| Formula | Space group | System | Functional | Remark | Volume [A^3/atom] | expt. |
|---|---|---|---|---|---|---|
| IrSiTa | No. 216 | -2.25% biaxial strain in the (001) plane | DFT-PBEsol | - | 16.8 | unstrained IrSiTa (Pnma): volume = 14.64 Å³/atom (diffraction) |
| FeO6V3 | No. 146 | - | DFT-PBEsol | doubtful: it relaxed to a cell whose proportions differ from the given one's by over 8% | 9.5 | - |